- CdHg2Zn3Te6 in P31m: MACE-MPA-0 (machine-learned potential) volume 33 Å³ per atom
- PtPd5GeSi2 in Amm2, (010) surface, 16.7 Å film: r2SCAN+SOC (remark: doubtful: it includes the strain energy of another functional's geometry) surface energy 1.5 J/m²
- LiInSi2O6 in #15, Pb dopant on an In site (Pb_In), 1 in 4: DFT (r2SCAN) computed widest gap near the Fermi level 2.634 eV, computed gap between filled and empty levels 0.427 eV
- Pt10PbGeP2 in #139: PET-OMat-S (machine-learned potential) shear modulus (Hill average) 31.12 GPa, Young's modulus (Hill average) 88.28 GPa, highest zone-centre vibration of the computed cell 336.0 cm⁻¹, Poisson's ratio (Hill average) 0.418, longitudinal speed of sound in a polycrystal 3.644 km/s, transverse speed of sound in a polycrystal 1.364 km/s
- MgLa2Au3Ga4 in P-4m2, neutral Mg interstitial, 30-atom cell, from the pure elements: hybrid DFT (HSE06) (remark: doubtful: it includes the strain energy of another functional's geometry) defect formation energy 2.0 eV
- plumboselite (Pb3SeO5) in Cmc21, Sb substituting for Se, 1 in 4: optB88-vdW net spin moment of the cell 0.999 μB, largest spin moment on one atom 0.164 μB
- Si in #11, substitutional C (C_Si) (site 6 of 9), 1 in 36: DFT (LDA) computed widest gap near the Fermi level 0.432 eV, computed gap between filled and empty levels 0.432 eV [expt.: undoped Si (diamond, Fd-3m): band gap 1.14 eV]
- Mg2Y3 in #123, (101) facet, 10.9 Å film: hybrid DFT (HSE06) work function 3.2 eV
- GeP in #166: r2SCAN+D3(BJ) volume 22 Å³ per atom [expt.: GeP (C2/m): volume 20.75 Å³/atom (90 K, diffraction)]
- Bi2InSe4I in #12, neutral I self-interstitial (I_i), 24-atom cell, from the pure elements: DFT-PBEsol defect formation energy 1.4 eV
- Ti2TaAlC2 in #164, P dopant on a C site (P_C) (next to 3 Ta and 3 Ti), 1 in 16: SOGGA11 (remark: doubtful) substitution energy 1.9 eV
- TaReSi in #157, vanadium dopant on a Ta site, 1 in 9: hybrid DFT (HSE06) density of states within about 0.4 eV of the Fermi level 0.427 states/eV per atom
- ordered Ta8Al0.5Ga0.5 in #12: DFT-PBEsol volume 17 Å³ per atom
- CsRbHCl in #160, (11-20) facet, 4.5 Å film: TASK ionization potential 3.7 eV
- Be2ZnTe3 in #9, (010) facet, 6.1 Å film: DFT-PBEsol surface energy 0.4 J/m²
- Cr4InAlC2 in #187, (11-20) facet, 4.3 Å film: PBEsol+DMFT largest lasting moment of a d shell in the paramagnet 1.875 μB, largest instantaneous moment of a d shell 2.622 μB
- CuGa2AsSe2 in I-4m2, Sn substituting for As, 1 in 9: r2SCAN+D3(BJ)-ATM substitution energy 1.7 eV
- YMn6Ge6 in #191: PBEsol+DMFT largest lasting moment of a d shell in the paramagnet 1.951 μB, largest instantaneous moment of a d shell 2.646 μB
- Ag5SnSe6 in C2/m: hybrid DFT (HSE06) computed band gap 0.0 eV
- SrPd2Bi in #33, (010) facet, 9.7 Å film: DFT-PBEsol density of states within about 0.2 eV of the Fermi level 0.544 states/eV per atom
- ScI3, Lu dopant on a Sc site (Lu_Sc) in a sheet, 1 in 8: r2SCAN+D3(BJ)-ATM electron affinity 4.0 eV
- TiVSn2S8 in #10: DFT (r2SCAN) net moment 0.1 μB per atom
- WPt in #38, Ir dopant on a Pt site (Ir_Pt) (next to 4 Pt and 8 W), 1 in 18: BEEF-vdW (remark: doubtful: it includes the strain energy of another functional's geometry) substitution energy 0.0 eV
- Sr4HfCoO8 in Cmmm, neutral O vacancy (next to 1 Hf), 28-atom cell: AK13 net spin moment of the cell 8 μB, largest spin moment on one atom 3.026 μB